Simulation summary

compound, symmetry, theory, mean atomic volume [A^3/atom], experiment
Ti3O3N2F4, Amm2, r2SCAN meta-GGA, 14, -
NaAgRe2O8, "I-4, #82", r²SCAN+rVV10, 13, -
LiSrIBr2, "P6_3/mmc, #194", r2SCAN meta-GGA, 34, -
Rb2PbF6, P63mc, r2SCAN meta-GGA, 18, -
SrSn2Bi2, "R-3m, #166", r2SCAN meta-GGA, 34, -
LiIrS2, Pnma, r2SCAN meta-GGA, 15, -
Mg2Ga2H, "Amm2, #38", r2SCAN meta-GGA, 16, -
PbBi, "P4/mmm, #123", r2SCAN meta-GGA, 32, -
CaBe2As2, P-3m1, HSE06+D3, 17, -
KLi2LaF6, "P4/mmm, #123", r2SCAN meta-GGA, 12, -
Li2TiGeB2O8, "I-4, #82", r2SCAN meta-GGA, 10, -
Li8PbO6, "R-3, #148", r2SCAN meta-GGA, 9, volume 9.24 Å³/atom (diffraction)
B2 RuAl, -, r2SCAN meta-GGA, 13, volume 13.39 Å³/atom (diffraction)
Na2SnP2, "Cmc2_1, #36", r²SCAN+rVV10, 23, -
ReGa3, "P6_3/m, #176", DFT (PBE), 20, -
BiAsO4, I41/a, DFT (PBEsol), 13, volume 12.58 Å³/atom (diffraction)